Calculated properties

Ge1 O24 Pb23 (space group #38), (001) surface plane; r2SCAN+rVV10; surface energy 0.20 J/m2
CuBC₄N₄ (copper(I) tetracyanoborate) (space group #215); r2SCAN+rVV10; position of the hole polaron level relative to the valence band edge 0.85 eV; self-trapping energy of the hole polaron 0.309 eV
Bi3 In1 Te4 (space group #6); r2SCAN+rVV10; crystal density 7.67 g/cm³; energy relative to competing phases 29 meV per atom; cohesive energy Ec 2.79 eV per atom; DOS at the Fermi level 0.15 per eV per atom
As1 Fe1 N1 Th1 (space group #129), interstitial P; r2SCAN meta-GGA; binding energy of a single interstitial P atom -1.96 eV; relaxation volume of one P interstitial 18.9 Å^3; Δμ_tot of the cell upon incorporation of a single P atom 1 μ_B
Sm2Te3 (space group Immm); r2SCAN+rVV10; heat of formation -1.67 eV per atom
chalcopyrite AgGaS2 (space group I-42d); r2SCAN, averaged at 300 K, over all directions; avg. mh* 1.02 m_0
Be2 Pt1 Rh1 (space group #225), (100) surface plane; r2SCAN meta-GGA; surface energy 2.53 J/m2
Au1 In1 Sm1 (space group #189); r2SCAN meta-GGA; shear modulus of elasticity 38 GPa; Young's modulus of elasticity 99 GPa
N1 Ti6 (space group #148), (21̄1̄3) surface plane; r2SCAN meta-GGA; E_vac − EF 3.96 eV
Ba4 Bi3 Mg1 O12 (space group #229); HSE06 hybrid DFT; calculated bandgap energy 0.00 eV
CuSbTe₂ (copper antimony ditelluride) (space group #62); r2SCAN+rVV10; heat of formation -0.08 eV per atom
Al1 Ga1 Ti2 (space group #123), (111) surface plane; r2SCAN meta-GGA; surface energy 1.80 J/m2
Sc4As3S (space group Cmmm); r2SCAN meta-GGA; crystal density 4.57 g/cm³; energy relative to competing phases 3 meV per atom; cohesive energy Ec 5.20 eV per atom; DOS at the Fermi level 0.23 per eV per atom
Ag1 Ga1 S3 Zn1 (space group #8); the study of doping limits (r2SCAN, against HSE06's band edges); CBM energy minus n-type Fermi-level pinning energy 0.53 eV; p-type doping limit above the VBM 0.07 eV; larger of the doping-limit offsets EC − E_lim(n) and E_lim(p) − EV 0.53 eV
BaBi2O6 (space group P-31m); an optimally tuned hybrid with spin-orbit coupling; calculated bandgap energy 3.57 eV [measured: optical gap 2.6 eV (diffuse reflectance)]
Ba4ZrN4 (space group P-1), neutral N vacancy; r2SCAN meta-GGA; M_tot(with vacancy) − M_tot(pristine) 1 μ_B
Li1 S2 Sc1 (space group #166); the study of doping limits (r2SCAN, against HSE06's band edges); CBM energy minus n-type Fermi-level pinning energy -0.39 eV; p-type doping limit above the VBM 0.60 eV; minimum of the electron and hole doping limits -0.39 eV
Ag1 Cu1 In2 S4 (space group #82); r2SCAN meta-GGA; bulk modulus 66 GPa
Au1 Ba16 Cu15 O24 (space group #8); r2SCANh; calculated bandgap energy 3.13 eV
Cd4TeSe3 (space group I-42m), (103) surface; r2SCAN meta-GGA; surface energy 0.47 J/m2
Sn1 Ti2 (space group #194); DFT (PBEsol); area-averaged γ of the equilibrium crystal shape (ECS) 1.646 J/m2; relative area of the most exposed facet family in the Wulff construction 48 %; flatness of the equilibrium crystal habit 1; elongation of the crystal's equilibrium form 1.05; sphericity of the Wulff shape 0.94; formation energy of a 5 nm nanoparticle -0.155 eV per atom
Ir2 Mn1 Ta1 (space group #225); r2SCAN meta-GGA; largest atomic magnetic moment 4.01 μ_B; volume magnetization μ0M 1.07 T; abs((N_↑ − N_↓)/(N_↑ + N_↓)) at EF 54 %; min(E_non-FM) − EFM 50 meV per magnetic atom
La1 Te3 Y1 (space group #70), carriers: holes; HSE06 with spin-orbit coupling where it matters, at 300 K; valence-band DOS effective mass md* from HSE06 0.42 m_0
hexagonal lanthanum oxysulphide; r2SCAN meta-GGA; heat of formation -3.47 eV per atom [measured: formation enthalpy -1724 kJ/mol, or -3.573 eV/atom (powder, average of compiled experimental values)]